DFT results

At the PBE level, Mn3Ga (Pm-3m) shows a magnetization M of 1.1 μB per atom. As measured, Mn3Ga (D0_22, I4/mmm) has a saturation moment per atom of 0.1 μB. At the PBE level, O3 V1 Y1 (Imma, No. 74) (-1% uniaxial strain along [010]) shows a magnetization M of 0.4 μB per atom. According to PBE, Fe1 Pt3 (Cmmm, No. 65) (+4.5% biaxial strain in the (001) plane) has a magnetization M of 1.0 μB per atom. As measured, unstrained Fe0.25Pt0.75 (alloy, Fm-3m) has a saturation moment per atom of 0.94 μB (4.2 K, magnetization). At the PBEsol level, Fe1 La1 O3 (Imma, No. 74) shows a magnetization M of 0.6 μB per atom. As measured, Fe1 La1 O3 (orthorhombic perovskite, Pnma) has a saturation moment per atom of 0.0088 μB (single crystal, in a saturating field, weak ferromagnetic moment of canted antiferromagnet).